compound	symmetry	system	theory	remark	highest-frequency Γ mode without LO–TO splitting [cm⁻¹]	experiment
Li4MoCrO8	Amm2	-	MACE-MPA-0 (machine-learned potential)	without LO-TO splitting	890	-
C15 Au2Na	-	-1.5% biaxial strain in the (001) plane	DFT (PBEsol)	without LO-TO splitting	229	-
Hf3MoC2N2	P4mm	-	MACE-MPA-0 (machine-learned potential)	without LO-TO splitting	554	-
Zn2TiGe	P4/mmm, no. 123	-	SevenNet-0 (machine-learned potential)	without LO-TO splitting	224	-
Al2YLaO6	R32, no. 155	-1.2% biaxial strain in the (0001) plane	DFT (PBEsol)	without LO-TO splitting	779	-
NbCrO4	Cmmm, no. 65	-	MACE-MPA-0 (machine-learned potential)	without LO-TO splitting	779	-
MgSiO3 ilmenite	-	-2% uniaxial strain along [0001]	DFT (PBEsol)	without LO-TO splitting	788	unstrained MgSiO3 (R-3): highest zone-centre phonon = 802 cm⁻¹ (powder, 293 K, Raman spectroscopy)
hexagonal La2O2S	P-3m1, no. 164	+1.5% biaxial strain in the (0001) plane	RPBE	without LO-TO splitting	393	-
GaCaSrSbO6	I-4, no. 82	-	MACE-MPA-0 (machine-learned potential)	without LO-TO splitting	730	-
wurtzite BN	-	+1.5% biaxial strain in the (0001) plane, other dimensions held	PET-OMAD-S (machine-learned potential)	without LO-TO splitting	1099	unstrained BN (hexagonal, AA' stacking, P63/mmc): highest zone-centre phonon = 1366 cm⁻¹ (Raman spectroscopy)
AgNi	R-3m, no. 166	+1% uniaxial strain along [0001]	EAM (force field)	without LO-TO splitting	218	-
NaCl-type LiH	-	-1.6% uniaxial strain along [111]	DFT (PBEsol)	without LO-TO splitting	644	unstrained LiH (Fm-3m): highest zone-centre phonon = 592 cm⁻¹ (zone-centre TO phonon)